Formula	Space group	Method	Remark	Result	measured
sodium indium neptunium chloride NaIn₂NpCl₆	C2/m	HSE	-	calculated smallest valence-to-conduction band separation at the same k-point 2.99 eV	-
HgP2	Pna21	HSE	-	calculated smallest valence-to-conduction band separation at the same k-point 2.04 eV; calculated energy gap including spin-orbit interaction 1.93 eV; calculated smallest same-k valence-to-conduction gap with SOC 2.05 eV	-
yttrium ruthenium oxide Y₃RuO₇	Amm2	HSE	-	calculated smallest valence-to-conduction band separation at the same k-point 2.50 eV	-
potassium silver uranium chloride KAg₂UCl₈	P1̄	HSE	-	calculated smallest valence-to-conduction band separation at the same k-point 1.60 eV	-
silver copper sulfide AgCuS	Cmcm	HSE	-	calculated smallest valence-to-conduction band separation at the same k-point 1.02 eV; calculated energy gap including spin-orbit interaction 1.02 eV	AgCuS (room-temperature orthorhombic (beta), Cmc21): band gap 1.25 eV (powder, 300 K, diffuse reflectance)
Fr2BaNb2O7	C2/m	r²SCAN	-	calculated smallest valence-to-conduction band separation at the same k-point 3.02 eV; calculated energy gap including spin-orbit interaction 2.51 eV; calculated smallest same-k valence-to-conduction gap with SOC 2.96 eV	-
Zn₄AsPI₂	I4̄	HSE	-	calculated smallest valence-to-conduction band separation at the same k-point 2.59 eV; calculated energy gap including spin-orbit interaction 2.40 eV; calculated smallest same-k valence-to-conduction gap with SOC 2.40 eV	-
Cs2AuI4	P4/mmm	HSE	-	calculated smallest valence-to-conduction band separation at the same k-point 1.04 eV; calculated energy gap including spin-orbit interaction 0.90 eV	-
silver fluoride AgF₃	Pnma	HSE	-	calculated smallest valence-to-conduction band separation at the same k-point 2.35 eV	-
rubidium potassium copper oxide Rb₂KCuO₂	Pnnm	HSE	-	calculated smallest valence-to-conduction band separation at the same k-point 2.92 eV; calculated energy gap including spin-orbit interaction 2.78 eV	-
cesium vanadium sulfide CsVS₃	P1̄	r²SCAN+rVV10	-	calculated smallest valence-to-conduction band separation at the same k-point 0.65 eV	-
pyrite-type RuSe₂	-	r²SCAN	-	calculated smallest valence-to-conduction band separation at the same k-point 0.81 eV	-
terbium protactinium selenide TbPaSe₄	C2/m	r²SCAN+rVV10	4f levels left out	calculated smallest valence-to-conduction band separation at the same k-point 1.16 eV; calculated energy gap including spin-orbit interaction 0.93 eV; calculated smallest same-k valence-to-conduction gap with SOC 0.98 eV	-
C22H16Cl2CuN8O8	P-1	HSE	-	calculated smallest valence-to-conduction band separation at the same k-point 3.31 eV	-
potassium thallium bromide KTl₃Br₆	P2₁/c	HSE	-	calculated smallest valence-to-conduction band separation at the same k-point 2.28 eV; calculated energy gap including spin-orbit interaction 2.21 eV; calculated smallest same-k valence-to-conduction gap with SOC 2.27 eV	-
lithium yttrium bismuth sulfide LiY₄BiS₈	R3m	HSE	-	calculated smallest valence-to-conduction band separation at the same k-point 3.00 eV; calculated energy gap including spin-orbit interaction 2.66 eV; calculated smallest same-k valence-to-conduction gap with SOC 2.67 eV	-
Ti₂V(PO₄)₃	R3̄c	HSE	-	calculated smallest valence-to-conduction band separation at the same k-point 0.41 eV	-
C₂₁H₂₈N₂O₆	P1	HSE	-	calculated smallest valence-to-conduction band separation at the same k-point 3.51 eV; calculated energy gap including spin-orbit interaction 3.44 eV	-
Suzuki-type Li₆MgBr₈	Fm3̄m	HSE	-	calculated smallest valence-to-conduction band separation at the same k-point 5.96 eV; calculated energy gap including spin-orbit interaction 5.77 eV; calculated smallest same-k valence-to-conduction gap with SOC 5.77 eV	-
(NH₄)₂ReCl₆	Fm3̄m	HSE	-	calculated smallest valence-to-conduction band separation at the same k-point 2.98 eV	-
Cs₂Gd₇SiCl₁₈	R3̄	r²SCAN+rVV10	-	calculated smallest valence-to-conduction band separation at the same k-point 0.14 eV	-
Rb₂UO₂I₄	C2/m	HSE	-	calculated smallest valence-to-conduction band separation at the same k-point 2.47 eV; calculated energy gap including spin-orbit interaction 2.13 eV; calculated smallest same-k valence-to-conduction gap with SOC 2.19 eV	-
barium gallium aluminum oxide BaGaAlO₄	C2	HSE	-	calculated smallest valence-to-conduction band separation at the same k-point 5.36 eV; calculated energy gap including spin-orbit interaction 5.36 eV	-
LaPu2N4	Cmc21	r²SCAN	-	calculated smallest valence-to-conduction band separation at the same k-point 0.36 eV; calculated energy gap including spin-orbit interaction 0.12 eV	-
AgBi(SO₄)₂	R3̄	r²SCAN	-	calculated smallest valence-to-conduction band separation at the same k-point 4.27 eV; calculated energy gap including spin-orbit interaction 3.13 eV	-
Li₂Fe₂SiO₆	C222	HSE	-	calculated smallest valence-to-conduction band separation at the same k-point 4.54 eV	-
TlBaClF₄	C2/m	r²SCAN	-	calculated smallest valence-to-conduction band separation at the same k-point 3.48 eV; calculated energy gap including spin-orbit interaction 3.48 eV	-
FrFe2Te3	Cmcm	HSE	-	calculated smallest valence-to-conduction band separation at the same k-point 1.55 eV; calculated energy gap including spin-orbit interaction 1.43 eV	-
PbCrTeO6	C2	HSE	-	calculated smallest valence-to-conduction band separation at the same k-point 1.85 eV; calculated energy gap including spin-orbit interaction 1.79 eV	-
pseudobrookite-type Ga₂TiO₅	-	HSE	-	calculated smallest valence-to-conduction band separation at the same k-point 4.72 eV; calculated energy gap including spin-orbit interaction 4.63 eV	-
AgGaGeSe₄	I4̄	HSE	-	calculated smallest valence-to-conduction band separation at the same k-point 2.29 eV; calculated energy gap including spin-orbit interaction 2.24 eV	Ag0.5Ga0.5Ge0.5Se2 (alloy, I-42d): band gap 2.01 eV (UV-Vis diffuse reflectance); AgGaGeSe4 (tetragonal): band gap 2.27 eV
C11H16Cl2N2O2Zn	P-1	HSE	-	calculated smallest valence-to-conduction band separation at the same k-point 3.52 eV; calculated energy gap including spin-orbit interaction 3.50 eV	-